First-principles data

Formula, Space group, System, lab value, Functional, Computed bandgap [eV]
Sc2PdIn, F-43m, -, -, DFT (r2SCAN), 0.00
gallium sesquitelluride, -, "2D sheet, at the lattice parameters of In2Te3", -, DFT (r2SCAN), 0.00
Sr2In3As3, P4mm, at the lattice parameters of Ca2In3As3, -, DFT (PBEsol), 0.00
PdPtNi2, Pmm2, -, -, DFT (r2SCAN), 0.00
spinel magnesium gallium oxide, -, "+4.5% (001) biaxial strain, out-of-plane dimension fixed", -, PW91, 2.94
WAsBr, P-6m2, at 3 GPa, -, DFT (LDA), 0.00
CaHfCd6, P4/mmm, -0.8% axial strain in the [100] direction, -, RPBE, 0.00
GaSbP2, Ima2, on the lattice of GaAlP2, -, DFT (PBEsol), 0.00
SnSi7, Pm, -0.5% biaxial strain in the (001) plane, -, HSE06@PBE, 0.71
BaSnGe3O9, P-6c2, -, -, HSE06@PBE, 4.80
AgIn2, I4/mmm, P = 1 GPa, "AgIn2 (C16, I4/mcm) at ambient pressure: band gap = 0 eV (a metal, no gap)", DFT (PBE), 0.00
copper silver sulfide, Cmcm, +3% equibiaxial strain in (001), "unstrained AgCuS (room-temperature orthorhombic (beta), Cmc21): band gap = 1.25 eV (powder, 300 K, diffuse reflectance)", DFT (PBE), 0.37
AlB3N4, P-43m, +3% axial strain in the [111] direction, -, HSE06@PBE, 4.88
InGaSe2, I222, "+2% (001) biaxial strain, out-of-plane dimension fixed", -, DFT (PBE), 0.22
MgHgI4, P-4m2, -, -, GW (G0W0 from LDA), 2.91
strontiofluorite (strontium difluoride), -, +1.2% equibiaxial strain in (110), -, GW (G0W0 from PBE), 10.14